Calculated properties

SbNiF6 (space group R-3) (under 3 GPa pressure) was studied in PBEsol+DMFT, where its largest lasting moment of a d shell in the paramagnet equals 1.899 μB and its largest instantaneous moment of a d shell equals 1.931 μB.
Ir3CuAl3 (space group R3m) ((10-10) biaxial strain, ε = -3.6%) was studied in r2SCAN meta-GGA, where its lattice constant c equals 42.71 Å, its density equals 12.72 g/cm³, its mean distance to the nearest neighbour equals 2.517 Å, its shortest distance from Al to its first shell of neighbours equals 2.461 Å, its longest distance from Al to its first shell of neighbours equals 2.809 Å and its strain normal to the (10-10) plane equals 2.627 %.
Within GGA-PBEsol, V2WNb2 (space group R-3m) is found to have a volume of 15 Å³/atom.
Zr2Pd2Sn (space group P4/mbm) was studied in r2SCAN meta-GGA, where its formation energy equals -0.7 eV/atom.
Within PET-OMat-S (machine-learned potential), Ag2ZnAlTe4 (space group Fmm2) is found to have a volume of 31 Å³/atom.
CsH3Cd2S2O10 (space group C2/m) was studied in AM05, where its volume equals 13 Å³/atom.
Within GGA-PBEsol, HfFe4Cu (space group F-43m) is found to have a density of states within about 0.2 eV of the Fermi level of 1.018 states/eV per atom, a spin polarisation near the Fermi level of -14.84 %, a shear modulus (Hill average) of 98.81 GPa, a Young's modulus (Hill average) of 252.1 GPa, an elastic constant C11 of 296.3 GPa and an elastic constant C12 of 133.0 GPa.
Within GGA-PBEsol, HHgOF (space group Pmn2_1) (remark: doubtful: the gap is so narrow that the bands may be inverted) is found to have a mean electron effective mass of 0.46 m_e.
Ba2WO5 (space group Pnma) (+1% biaxial strain in the (001) plane) was studied in HSE06 hybrid DFT, where its calculated band gap equals 4.3 eV. Measurements on unstrained Ba2WO5 (Pnma) find a band gap of 3.9 eV (powder, UV-vis diffuse reflectance).
Hf2VSSe5 (space group P3m1) was studied in r2SCAN+D3(BJ), where its formation energy equals -1.3 eV/atom.
InGa5Te3Se3 (space group Cm) was studied in r2SCAN+D3(BJ), where its calculated smallest direct gap equals 1.355 eV.
Ge3Si5 (space group Fmm2) was studied in WC, where its calculated band gap equals 0.3 eV.
Within PET-OMat-S (machine-learned potential), Mn3Co4Sn2 (space group P-3m1) is found to have a bulk modulus of 143 GPa.
LiAgIn2Se4 (space group I-4) ((100) biaxial strain, ε = +2%) was studied in HSE06 hybrid DFT, where its calculated band gap equals 1.7 eV.
Within r2SCAN meta-GGA, MoNi7 (space group Fm-3m) ((001) biaxial strain, ε = -3%) is found to have a volume of 11 Å³/atom.
Rb2SeI6 (space group Fm-3m) was studied in r2SCAN meta-GGA, where its formation energy equals -0.9 eV/atom.